Computed values

When epsilon-cobalt monosilicide is calculated with r²SCAN+rVV10, the bulk modulus B$_{0}$ is 251 GPa. When it is measured, the bulk modulus is 207 GPa.